Calculated properties

Compound, Symmetry, System, Theory, Remark, Result, measured
Sr₅Nb₅O₁₇ (110), Pnnm, "O (out of NbO) termination above O, O (out of SrO₂), Nb₂O₃ (out of Nb₂O₄), Sr₂O (out of Sr₂O₂) and Nb₂O₄ and, on the other side, O (out of Sr₂O₂) termination above O (out of Nb₂O₄), SrO (out of SrO₂), O, Sr, Nb, 3 O, Nb (out of NbO) and Sr₂O₂", r2SCAN, -, average surface formation energy 1.30 J m⁻²; mean surface stress (f_xx + f_yy)/2 (tension positive) 1.0 N/m, -
Na₂MgCl₄ (111), Pbam, "2 Cl termination above Na, from the bulk band edges", r2SCAN, -, electron affinity 1.69 eV, -
C₂₈H₁₆Cu₂FeN₁₂, P1̄, "substitutional Si impurity at the N site (Si_N), site 2i at 0.12 0.09 0.86, in equilibrium with the phases into which the crystal would decompose", r2SCAN+rVV10 with HSE06 band edges, -, defect formation energy E^f for a mid-gap Fermi level 5.34 eV, -
SrMg₂Sb₂, P3̄m1, Sb self-interstitial (Sbᵢ), r2SCAN+rVV10 with HSE06 band edges, further charges may be stable, no. of unpaired electrons for defect charge +3 0.00; no. of unpaired electrons for defect charge +2 1; no. of unpaired electrons for defect charge -1 0.00, -
olivine-type CoPO₄, -, -, r2SCAN+U, -, closest P–O contact distance 1.53 Å; closest Co–O contact distance 1.85 Å, -
Ba₂Y₀.₅Tm₀.₅RuO₆, Fm3̄m, random solid solution, r2SCAN, -, cell volume per atom 14.4 Å3/atom, -
MgMoTeO6, P21212, "N on O's site, site 4c at 0.23 0.17 0.21", r2SCAN+rVV10 with HSE06 band edges, further charges may be stable, emission FWHM at 300 K for electron capture in charge state 0 0.59 eV, -
BaRh₂Si₉ (010), C2/c, a half-occupied layer of Si termination above Ba, r2SCAN, -, outward shift δz of outer Si atoms with respect to mid-slab 0.09 Å, -
AgCd₂AlO₄, I4̄2m, "Cd vacancy defect (Vac_Cd), in equilibrium with the phases into which the crystal would decompose", r2SCAN with HSE06 band edges, further charges may be stable, formation energy E_f of the defect with charge -1 for a Fermi level at the top of the valence band 3.97 eV; formation energy E_f of the defect with charge -2 for a Fermi level at the top of the valence band 5.18 eV, -
In₂SnO₅, Cmcm, "In antisite on the Sn site (In_Sn), in the growth that favours it most", r2SCAN with HSE06 band edges, -, formation energy E_f of the defect with charge +2 for a Fermi level at the top of the valence band 0.46 eV; formation energy E_f of the defect with charge +1 for a Fermi level at the top of the valence band 0.94 eV; formation energy E_f of the defect with charge 0 for a Fermi level at the top of the valence band 1.72 eV; formation energy E_f of the defect with charge -1 for a Fermi level at the top of the valence band 3.00 eV, -
wurtzite GaAs, P6₃mc, "substitutional vanadium impurity at the Ga site, in the growth that favours it most", r2SCAN with HSE06 band edges, -, formation energy E_f of the defect with charge +2 for a Fermi level at the top of the valence band 2.19 eV; formation energy E_f of the defect with charge +1 for a Fermi level at the top of the valence band 1.52 eV; formation energy E_f of the defect with charge 0 for a Fermi level at the top of the valence band 1.22 eV; formation energy E_f of the defect with charge -1 for a Fermi level at the top of the valence band 2.36 eV; formation energy E_f of the defect with charge -2 for a Fermi level at the top of the valence band 4.29 eV, -
SrSnO₃ (121), Imma, "2 O termination above O, from the bulk band edges", HSE06, -, IP 7.58 eV, "SrSnO3 (Pnma): ionisation energy 7.923 eV (film, 11 nm, in situ UPS)"